Computed values

W_Sc in CrB-type ScSi (on 1 of 14 sublattice sites) was studied in DFT (PBEsol), where its DOS within ~0.4 eV of EF equals 0.518 states/eV per atom. Ru₂MgGe₂ (#139) was studied in HSE06 hybrid DFT, where its DOS within ~0.4 eV of EF equals 0.190 states/eV per atom. Within rVV10, neutral V_Te in HfSeTe (#12) (calculated in a cell of 36 atoms) is found to have a DOS within ~0.4 eV of EF of 0.338 states/eV per atom. ZrIBr₂ (#40) was studied in r2SCAN+D3(BJ) (remark: doubtful: the cell's symmetry or starting geometry may have kept it from a lower structure), where its DOS within ~0.4 eV of EF equals 0.524 states/eV per atom. Within DFT-LDA, neutral Sn_Ca (next to 12 Au and 4 Sn) in Sn₃Au₈Ca₃ (#2) (calculated in a cell of 28 atoms) is found to have a DOS within ~0.4 eV of EF of 0.384 states/eV per atom. PdMg₂H₄ (#139) was studied in SCAN, where its DOS within ~0.4 eV of EF equals 0.096 states/eV per atom. Within HSEsol, V substituting for Ta (site 3 of 4) in Ta4NbN5 (Cm) (1 in 12) is found to have a DOS within ~0.4 eV of EF of 0.031 states/eV per atom. Within rMS-RPBEl, V₃C (#63) is found to have a DOS within ~0.4 eV of EF of 0.536 states/eV per atom. Neutral V_Cu in CuPtMg₄ (#97) (calculated in a cell of 48 atoms) was studied in HSE06 hybrid DFT, where its DOS within ~0.4 eV of EF equals 0.339 states/eV per atom. Zn_Al in AlPtFeHf (#216) (on 1 of 8 sublattice sites) was studied in HSE06 hybrid DFT, where its DOS within ~0.4 eV of EF equals 0.258 states/eV per atom, its spin polarization near the Fermi level equals 50.97 %, its cell spin magnetic moment equals 15 μ_B and its highest spin magnetic moment among all atomic sites equals 2.733 μ_B. Within DFT (PBEsol), Sc₆Te₄S (#12) is found to have a DOS within ~0.4 eV of EF of 0.563 states/eV per atom, a GH of 28.50 GPa, a modulus of elasticity (Hill average) of 73.59 GPa, a frequency of the highest optical mode at Γ in the computed cell of 408.0 cm^-1, a VRH Poisson's ratio of 0.291 and a polycrystalline longitudinal sound velocity of 4.359 km/s. Si_Al (site 4 of 6) in Al₆AgNiRu₂ (#5) (on 1 of 18 sublattice sites) was studied in vdW-DF, where its DOS within ~0.4 eV of EF equals 0.296 states/eV per atom. NiZrHf₂ (#123) was studied in DFT (PBEsol), where its DOS within ~0.4 eV of EF equals 0.898 states/eV per atom. Within HSE06 hybrid DFT, Li_Ga in Ga₂ScLa (#123) (x_Li = 12.5%) is found to have a DOS within ~0.4 eV of EF of 0.444 states/eV per atom. Within r2SCAN meta-GGA, L21 AlCo₂Ti is found to have a DOS within ~0.4 eV of EF of 0.351 states/eV per atom and a highest spin magnetic moment among all atomic sites of 0.817 μ_B. In experiments on it, the ordered moment is 0.35 μB (for Co). Au_Pd in InPd₃Mg₃ (#166) (on 1 of 12 sublattice sites) was studied in DFT-LDA, where its DOS within ~0.4 eV of EF equals 0.357 states/eV per atom.